Calculated properties

Sc2S3 (Fddd) by G0W0 with the Wannier-Mott model (from r²SCAN) (remark: with the binding by the Wannier-Mott model) -> computed Eg^opt (G0W0+BSE) 2.44 eV, lowest direct excitonic transition energy from G₀W₀ and the Bethe–Salpeter equation 2.47 eV [lab value: band gap 2.8 eV]
Cs3TlW2S8 (Pc) by G0W0 with the Bethe-Salpeter equation (from r²SCAN) -> computed Eg^opt (G0W0+BSE) 2.72 eV, lowest direct excitonic transition energy from G₀W₀ and the Bethe–Salpeter equation 2.73 eV, computed exciton binding energy Eb accounted for in the optical band gap 0.81 eV
BeWO4 (F-43m) by G0W0 with the Bethe-Salpeter equation (from r²SCAN) -> computed Eg^opt (G0W0+BSE) 5.50 eV, lowest direct excitonic transition energy from G₀W₀ and the Bethe–Salpeter equation 5.51 eV, computed exciton binding energy Eb accounted for in the optical band gap 2.46 eV
Ca7Ta16TeO48 (I4/mmm) by G0W0 with the Bethe-Salpeter equation (from r²SCAN) -> computed Eg^opt (G0W0+BSE) 2.29 eV, computed exciton binding energy Eb accounted for in the optical band gap 0.29 eV
Hf2ZrGeO8 (I-42m) by G0W0 with the Bethe-Salpeter equation (from r²SCAN) -> computed Eg^opt (G0W0+BSE) 5.65 eV, lowest direct excitonic transition energy from G₀W₀ and the Bethe–Salpeter equation 5.71 eV, computed exciton binding energy Eb accounted for in the optical band gap 0.85 eV
Ag4BeAl2Si3O12 (P-42c) by G0W0 with the Bethe-Salpeter equation (from r²SCAN) -> computed Eg^opt (G0W0+BSE) 3.75 eV, lowest direct excitonic transition energy from G₀W₀ and the Bethe–Salpeter equation 3.75 eV, computed exciton binding energy Eb accounted for in the optical band gap 1.18 eV
Mg15Zn4O19 (R-3) by G0W0 with the Bethe-Salpeter equation (from r²SCAN) (remark: estimated for the indirect exciton, with the direct one at 5.83 eV) -> computed Eg^opt (G0W0+BSE) 5.64 eV
Ba2SnS4 (P21/c) by G0W0 with the Bethe-Salpeter equation (from r²SCAN) -> computed Eg^opt (G0W0+BSE) 3.25 eV, lowest direct excitonic transition energy from G₀W₀ and the Bethe–Salpeter equation 3.25 eV, computed exciton binding energy Eb accounted for in the optical band gap 0.32 eV
MgZnO2 (P2/m) by G0W0 with the Bethe-Salpeter equation (from r²SCAN) -> computed Eg^opt (G0W0+BSE) 4.20 eV, lowest direct excitonic transition energy from G₀W₀ and the Bethe–Salpeter equation 4.20 eV, computed exciton binding energy Eb accounted for in the optical band gap 0.28 eV [lab value: MgZnO2 (alloy, P63mc): band gap 4.5 eV (film)]
HgPdO2 (P21/c) by G0W0 with the Bethe-Salpeter equation (from r²SCAN) (remark: estimated for the indirect exciton, with the direct one at 1.97 eV) -> computed Eg^opt (G0W0+BSE) 1.67 eV
Ba3AlO3NHF (Pnma) by G0W0 with the Bethe-Salpeter equation (from r²SCAN) -> computed Eg^opt (G0W0+BSE) 4.92 eV, lowest direct excitonic transition energy from G₀W₀ and the Bethe–Salpeter equation 4.92 eV, computed exciton binding energy Eb accounted for in the optical band gap 0.70 eV
LaInTi2Sb2O12 (P312) by G0W0 with the Bethe-Salpeter equation (from r²SCAN) -> computed Eg^opt (G0W0+BSE) 4.19 eV, computed exciton binding energy Eb accounted for in the optical band gap 0.75 eV